r²SCAN+rVV10 run on Ge3As6S (C2/m) finished: volume = 24 Å³ per atom
r²SCAN+DMFT at 600 K with a fixed double counting run on Zr₂Mn₃Ge (No. 194), double counting: fixed, kelvin: 600 finished: magnetic-ion contribution to the states at the poorer edge of the DMFT gap (0 if there is no gap or a wide band sets it) = 0.00 %
DFT (PBEsol) run on ZrNb₃Fe₈ (No. 156), (112̄2) face finished: surface energy per unit area = 3.0 J/m2
HSE06 hybrid DFT run on CuMg₂InTe₄ (No. 121) finished: computed E_g = 1.8 eV
r²SCAN+U run on KMgFe(PO₄)₂ (No. 14) finished: volume = 13 Å³ per atom
r2SCAN meta-GGA run on Cu₈Bi (No. 51) finished: heat of formation = 0.2 eV/atom
r2SCAN meta-GGA run on ScAgSn (No. 216) finished: volume = 23 Å³ per atom; vs measured: ScAgSn (P-62m): volume 20.94 Å³/atom (293 K, diffraction)
PET-MAD, harmonic, on a structure that the potential relaxed and DFT didn't run on Cu₄Si₃ (No. 119) finished: minimum optical mode frequency at Γ from a machine-learning force field (MLFF, imaginary modes negative) = 16 cm⁻¹, ML-potential frequency of the top Gamma-point phonon excluding the LO shift = 523 cm⁻¹, lowest vibrational wavenumber among modes that double the unit cell (machine-learned force field, negative when imaginary) = -14 cm⁻¹, largest imaginary phonon frequency from a machine-learning potential (given as negative, 0 if none) = -14 cm⁻¹, upper limit of the phonon spectrum predicted by an ML potential = 523 cm⁻¹
r²SCAN+U run on AgNiFeTiO₅ (No. 31) finished: ρ_calc = 5.44 g/cc
r2SCAN meta-GGA run on ScMgCrH₆ (No. 216) finished: ρ_calc = 3.01 g/cc, energy relative to competing phases = 46 meV atom⁻¹, atomization energy per atom = 2.90 eV/atom, D(E_F) = 0.06 per eV per atom
r2SCAN meta-GGA run on FeSi₃ (No. 65) finished: heat of formation = -0.1 eV/atom
r²SCAN+rVV10 run on In₂Ge₂Te₅ (No. 1) finished: volume = 32 Å³ per atom
r²SCAN+DMFT at 600 K with a fixed double counting run on VPdAu (No. 15), double counting: fixed, bands: r2scan, kelvin: 600 finished: magnetic-ion contribution to the states at the poorer edge of the DMFT gap (0 if there is no gap or a wide band sets it) = 0.00 %
the learned potential PET-OMATPES, at its own relaxed structure and not DFT's run on Mn₂SnSiO₆ (No. 62) finished: MLIP-relaxed volume = 12.39 Å³ per atom, formation energy from a machine learning potential at its own optimized geometries = -2.156 eV/atom, MLIP energy above competing phases (MLIP-relaxed structures) = 107 meV atom⁻¹
r2SCAN meta-GGA run on KAl₂SbO₆ (No. 1) finished: heat of formation = -2.5 eV/atom
r2SCAN meta-GGA run on TaW2Ge (P4/nmm) finished: ρ_calc = 15.96 g/cc, energy relative to competing phases = 122 meV atom⁻¹, atomization energy per atom = 6.99 eV/atom, D(E_F) = 0.33 per eV per atom
r²SCAN+rVV10 run on Co₃Ag₃Sb₄ (No. 143) finished: volume = 18 Å³ per atom
r²SCAN+rVV10 run on Fe₂PdSb₆ (No. 4) finished: highest Γ-point phonon frequency without LO–TO splitting = 271 cm⁻¹
AFQMC on cohesion (with the RPA's size correction) run on ilmenite-type ZnSnO₃ (No. 148) finished: atomisation energy per atom calculated with AFQMC = 4.39 eV/atom, relative correlation contribution to the cohesive energy = 45 %
r2SCAN meta-GGA run on LaNdCo3 (Cmc21) finished: ρ_calc = 7.76 g/cc, energy relative to competing phases = 20 meV atom⁻¹, D(E_F) = 0.65 per eV per atom
r²SCAN+rVV10 run on Ge₂Nb₂O₉ (No. 15), NM calculation finished: computed E_g = 2.7 eV
r2SCAN meta-GGA run on cubic CsGeI3 (Pm-3m), (211) surface finished: surface energy per unit area = 0.1 J/m2
a fit to the RPA's screening (on r²SCAN's bands) run on ZrIBr (P31m) finished: inverse screening length = 1.21 Å⁻¹
r²SCAN+U run on NiCoIr₂O₆ (No. 31) finished: volume = 10 Å³ per atom
r2SCAN meta-GGA run on LaAu2InO4 (P-1) finished: volume = 17 Å³ per atom
r2SCAN meta-GGA run on MoCu3 (P-1) finished: ρ_calc = 9.47 g/cc, energy relative to competing phases = 44 meV atom⁻¹, atomization energy per atom = 4.28 eV/atom
r2SCAN meta-GGA run on Al₃C₂ (No. 164) finished: ρ_calc = 3.03 g/cc, energy relative to competing phases = 345 meV atom⁻¹, atomization energy per atom = 5.06 eV/atom, D(E_F) = 0.11 per eV per atom
r2SCAN meta-GGA run on LiBa2Ge3 (P6/mmm) finished: rigidity modulus = 31 GPa, Young's modulus = 74 GPa
HSE06 hybrid DFT run on AgNi₃Fe₂O₄(BO₃)₂ (No. 55) finished: volume = 10 Å³ per atom
r²SCAN+rVV10 run on Hf₂SnO₆ (No. 60) finished: net spin moment = 0.0 Bohr magnetons per atom
r2SCAN meta-GGA run on Cs₄CuSb₃ (No. 4) finished: volume = 46 Å³ per atom
r2SCAN meta-GGA run on LiP (No. 14) finished: rigidity modulus = 29 GPa, Young's modulus = 70 GPa